* MnCo2 [P-3m1]: r2SCAN atomic volume 10.1 Å3/atom
* K5AgTe3 [P-62m]: LDA atomic volume 40.1 Å3/atom
* LaScO3 (lanthanum scandate) [P3m1], pressure: 8 GPa: MACE-MPA-0 (machine-learned potential) atomic volume 13.4 Å3/atom; vs experimental value: LaScO3 (Pnma) at ambient pressure: volume 13.31 Å³/atom (diffraction)
* Mn2SbBi [P-6m2]: PBE atomic volume 21.8 Å3/atom
* BaMn2As2 [I4/mmm]: PBEsol atomic volume 20.9 Å3/atom
* Zr2Sn3Se10 [C2/m]: r²SCAN+rVV10 atomic volume 26.4 Å3/atom
* ordered Ge0.75Si0.25O2 [P2/m]: rigid-ion Morse (force field) atomic volume 9.1 Å3/atom
* YIn2AlO6 [R3], +0.8% uniaxial strain along [0001]: AM05 atomic volume 12.1 Å3/atom